dehydrated dioptase (CuSiO3): calculated and measured properties

Volume: calculated: r²SCAN+U+rVV10 15.49 Å³/atom; r²SCAN+U 15.61 Å³/atom; r2SCAN 15.56 Å³/atom | measured: 15.50 Å³/atom (diffraction)
Band gap: calculated: r2SCAN 1.84 eV; r²SCAN+U 2.61 eV; r²SCAN+U+rVV10 2.62 eV; HSE06 4.31 eV | measured: 3.52 eV (dehydrated dioptase, powder, 300 K, UV-VIS reflectance)